Calculated properties

When Sr₂ZrPbO₆ [P4/mbm, No. 127] is calculated with SevenNet-0 (machine-learned potential), the cell volume per atom is 14.9 A^3/atom. We ran PET-OMat-S (machine-learned potential) on vacancy-ordered double perovskite Rb2TiCl6 [Fm-3m] and found that its cell volume per atom is 29.9 A^3/atom. Measurements on it find a volume of 27.13 Å³/atom (diffraction). When SrAl₂S₄ (strontium thioaluminate) [Cccm, No. 66] is calculated with GGA-PBE, the cell volume per atom is 24.1 A^3/atom. We ran r²SCAN on Rb2O6IBr [R3m] and found that its cell volume per atom is 18.5 A^3/atom.